| Compound | Symmetry | Case | Method | Remark | Result | observed |
|---|---|---|---|---|---|---|
| pyrite-type GeN2 | - | Bi_Ge defect, substituted fraction x = 1/8 | LAK | - | computed widest gap near the Fermi level 1.248 eV; computed gap between filled and empty levels 0.000 eV | - |
| LaCu2BiO2Se2 | P4mm | - | HSE | - | computed widest gap near the Fermi level 1.031 eV; computed gap between filled and empty levels 1.031 eV | - |
| SnGe5 | P2_1 | neutral H_i defect, 24-atom supercell | HSE | - | computed widest gap near the Fermi level 0.474 eV; computed gap between filled and empty levels 0.000 eV | - |
| Cd2Hg2SSe3 | R3m | Te_Se defect (next to 3 Cd and 1 Hg), substituted fraction x = 1/12 | HSE | - | computed widest gap near the Fermi level 0.465 eV; computed gap between filled and empty levels 0.465 eV | - |
| Cs2PuO2Cl4 | C2/m | N_O defect, x_N = 12.5% | HSE | doubtful | computed widest gap near the Fermi level 2.562 eV; computed gap between filled and empty levels 2.562 eV | - |
| Ba2OsInO6 | Fm-3m | neutral V_O defect, 40-atom supercell | GAM | not the ground state | computed widest gap near the Fermi level 0.491 eV; computed gap between filled and empty levels 0.491 eV | - |
| Cd3Zn3Se5Te | Cm | neutral V_Se defect (site 5 of 5), 36-atom supercell | HSE | - | computed widest gap near the Fermi level 2.059 eV; computed gap between filled and empty levels 2.059 eV | - |
| Rb2ScAgF6 | R-3 | Cd_Sc defect, substituted fraction x = 1/4 | r2SCANh | - | computed widest gap near the Fermi level 3.729 eV; computed gap between filled and empty levels 0.000 eV; net spin moment of the cell 1 μB; largest spin moment on one atom 0.220 μB | - |
| post-perovskite MgGeO3 | - | Ni_Mg defect, substituted fraction x = 1/6 | r2SCAN+rVV10 | - | computed widest gap near the Fermi level 2.824 eV; computed gap between filled and empty levels 2.824 eV | undoped MgGeO3 (Pbca): optical gap 5.68 eV (polycrystal, 295 K, diffuse reflectance) |
| CuZrBr6 | C2 | neutral H_i defect, 32-atom supercell | HSE06+D3(BJ) | - | computed widest gap near the Fermi level 1.619 eV; net spin moment of the cell 3 μB; largest spin moment on one atom 0.547 μB | - |
| γ-GaSe | - | Bi_Ga defect (site 1 of 2), substituted fraction x = 1/14 | DD-r2SCANH | - | computed widest gap near the Fermi level 2.107 eV; computed gap between filled and empty levels 2.107 eV | undoped GaSe (R3m): band gap 2.0 eV |
| Y2SnTe4 | P-1 | Pb_Sn defect, substituted fraction x = 1/5 | DD-PBE0 | - | computed widest gap near the Fermi level 0.934 eV; computed gap between filled and empty levels 0.934 eV | - |
| Zn3Mo2O9 | P2_1/m | S_O defect (site 5 of 7), substituted fraction x = 1/36 | HSE | - | computed widest gap near the Fermi level 4.067 eV; computed gap between filled and empty levels 4.067 eV | - |
| Sc2Te3 | Immm | neutral Sc vacancy, 45-atom cell | HSE | doubtful | computed widest gap near the Fermi level 0.243 eV; computed gap between filled and empty levels 0.000 eV | - |
| Cd2SnSiAs4 | I-4 | Ga_Sn defect, substituted fraction x = 1/4 | HSE | - | computed widest gap near the Fermi level 0.907 eV; computed gap between filled and empty levels 0.000 eV | - |
| HgCN2 | P2_1/c | As_N defect (3-fold site), substituted fraction x = 1/16 | HSE | - | computed widest gap near the Fermi level 2.776 eV; computed gap between filled and empty levels 2.776 eV | - |
| Pb4SnSe2Te3 | C2/m | - | HSE | - | computed widest gap near the Fermi level 0.753 eV; computed gap between filled and empty levels 0.753 eV | - |
| CuGaSi2O6 | R3 | neutral Cu_Ga defect, 40-atom supercell | HSE | - | computed widest gap near the Fermi level 2.087 eV; net spin moment of the cell 2 μB; largest spin moment on one atom 0.467 μB | - |
| CdZn5Se3Te3 | Cm | Au substituting for Zn (site 3 of 5), 1 in 15 | AM05 | - | computed widest gap near the Fermi level 0.777 eV; computed gap between filled and empty levels 0.000 eV | - |
| α-cristobalite SiO2 | P41212 | Cd substituting for Si, 1 in 8 | HSE | doubtful: the cell isn't fully relaxed | computed widest gap near the Fermi level 3.909 eV; computed gap between filled and empty levels 2.115 eV; net spin moment of the cell 2 μB; largest spin moment on one atom 0.731 μB | undoped SiO2 (phase not stated): band gap 9.0 eV (indirect) |
| Y3CuSiSe7 | P6_3 | - | HSE03 | - | computed widest gap near the Fermi level 2.264 eV; computed gap between filled and empty levels 2.264 eV | - |
| Ti5Pt4NiGe5 | Cm | neutral Ni-on-Ge antisite (site 1 of 5), 45-atom cell | HSE | - | computed widest gap near the Fermi level 0.731 eV; computed gap between filled and empty levels 0.000 eV | - |
| MnRh2S4 | I4_1/amd | Al_Rh defect, substituted fraction x = 1/8 | DD-r2SCANH | - | computed widest gap near the Fermi level 1.260 eV; computed gap between filled and empty levels 1.260 eV; net spin moment of the cell 0.000 μB; largest spin moment on one atom 4.258 μB | - |
| SnGe4SiN8 | I-4 | Al_Ge defect, substituted fraction x = 1/8 | r2SCAN0 | doubtful | computed widest gap near the Fermi level 2.437 eV | - |